First-principles data

Within mBEEF, a FrZnI3(010) slab in No. 36 (14.7 Å film) is found to have a theoretical minimum direct band gap of 3.787 eV.
Within HSEsol, the (010) surface of Bi3InS6 in P21/m (4.0 Å film) is found to have a theoretical minimum direct band gap of 2.132 eV.
Within DFT (PBEsol), BeZnTe2 in No. 33 is found to have a theoretical minimum direct band gap of 1.917 eV.
Within HISS, the (110) surface of SrSn2Se3 in Pmc21 (11.3 Å film) is found to have a theoretical minimum direct band gap of 1.414 eV.
Within HSE06 hybrid DFT, a Ga4Al2AsSb5(100) slab in No. 5 (6.4 Å film) is found to have a theoretical minimum direct band gap of 0.619 eV.
Within HSE06 hybrid DFT, ordered PbS0.6Se0.4 in No. 139 is found to have a theoretical minimum direct band gap of 0.770 eV.
Within DFT-LDA, a CaPb2Te3(11-20) slab in No. 164 (11.3 Å film) is found to have a theoretical minimum direct band gap of 0.714 eV.
LaAgF4 in P4/mmm was studied in SG4, where its theoretical minimum direct band gap equals 2.835 eV.
a Ta3O7F(010) slab in No. 65 (5.3 Å film) was studied in r²SCAN+D3(BJ), where its theoretical minimum direct band gap equals 2.927 eV.
Li4ZnN2 in R-3m was studied in HSEsol, where its theoretical minimum direct band gap equals 3.066 eV.
Within HSE06 hybrid DFT, the (110) surface of SrHN in Cmcm (12.0 Å film) is found to have a theoretical minimum direct band gap of 2.069 eV.
a Ba2CdTeO6(110) slab in No. 225 (11.8 Å film) was studied in r2SCAN meta-GGA, where its theoretical minimum direct band gap equals 1.461 eV. In experiments on bulk Ba2CdTeO6 (I4/m), the band gap is 3.3 eV (powder, diffuse reflectance).